Calculated properties

We ran OFR2 on the (010) surface of Pd4Cu3In2 [C2/m] (8.1 Å film) and found that its theoretical bandgap is 0.00 eV.

We ran r2SCAN+D3(BJ)-ATM on a trigonal scandium indium nitride ScIn2N3(10-10) slab [P-3m1] (thickness t = 5.6 Å) and found that its vacuum work function is 5.21 eV.

When the neutral point defect Va_Ge in trigonal SnGeSi10 [P3m1] (48-atom host supercell, chemical potentials taken from the elemental phases) is calculated with PBEsol, the formation energy E_f is 2.90 eV.

We ran WC on a monoclinic Nb-W-Mo compound NbW2Mo8(0 0 1) slab [C2/m] (thickness t = 11.9 Å) (remark: doubtful: it includes the strain energy of another functional's geometry) and found that its surface energy σ is 3.67 J/m².

When rhombohedral potassium silver nickel bromide K2AgNiBr6 [R-3] is calculated with r²SCAN (remark: without LO-TO splitting), the maximum zone-center phonon frequency (no LO-TO splitting) is 197 cm-1.

When a (110) film of Ni3InAl2 (about 8 Å thick (on the ordered crystal's own axes), with Ga for the outermost Al) is calculated with LDA, the density of states within about 0.2 eV of the Fermi energy is 0.519 states/eV per atom.

We ran r²SCAN on the neutral point defect Va_Mg (site 1 of 2) in rhombohedral magnesium tantalum titanium nitride Mg4Ta3TiN8 [R-3m] (32-atom host supercell, chemical potentials taken from the elemental phases) and found that its formation energy E_f is 1.86 eV.

In experiments on Cs3GaF6 (Fm-3m), the volume is 21.08 Å³/atom (diffraction). When rhombohedral cesium gallium fluoride Cs3GaF6 [R-3] is calculated with PBEsol, the mean atomic volume is 20.4 Å^3/atom.

We ran r²SCAN on the point defect Li_Mo in A15 PtMo3 (sublattice concentration 1/24) and found that its ΔE_sub is 0.66 eV.

When the point defect Zn_In in hexagonal InV4C2Sb [P-6m2] (sublattice concentration 1/4) is calculated with HISS, the density of states within about 0.4 eV of the Fermi energy is 0.432 states/eV per atom.

When a monoclinic PtGeSb(0 1 0) slab [P21/c] (thickness t = 9.7 Å) is calculated with SG4 (remark: doubtful: it includes the strain energy of another functional's geometry), the surface energy σ is 1.21 J/m².

We ran optPBE-vdW on rhombohedral La8AsP3Te4 [R-3m] and found that its density of states within about 0.4 eV of the Fermi energy is 0.453 states/eV per atom.

When a 2D sheet of monoclinic chromium cobalt telluride Cr3CoTe8 [C2/m] (layer count 1) is calculated with r²SCAN (remark: doubtful: it includes the strain energy of another functional's geometry), the formation energy from the elements is -0.23 eV atom⁻¹.

When a neutral Li interstitial in HfSeH2 [R-3m] (32-atom cell, from the pure elements) is calculated with rVV10, the formation energy E_f is -1.15 eV.

We ran PBEsol on a tetragonal Mg-Ti-Ir-Pt compound MgTiIrPt(1 0 0) slab [I-4m2] (thickness t = 6.2 Å) and found that its vacuum work function is 4.46 eV.

We ran PET-MAD-S 1.6 (machine-learned potential) on tetragonal RhLaAsF [P4/nmm] and found that its c44 is 56.43 GPa, its Poisson's ratio νH in the Hill approximation is 0.316, its speed of sound (longitudinal, polycrystalline) is 4.481 km/s, its polycrystalline shear wave velocity is 2.324 km/s and its Debye temperature derived from elastic moduli is 297.3 K.